DFT results

## BaCu₂S₂ (I4₁/amd), (001)-plane biaxial strain: -3%
PET-OMAD-S (machine-learned potential) results
V/N: 23.1 Å^3/atom
observed: unstrained BaCu2S2 (Pnma): volume 19.51 Å³/atom (diffraction)

## rubidium dichloroiodide (RbICl₂) (P6₃/mmc)
HSE06 hybrid DFT results
V/N: 48.0 Å^3/atom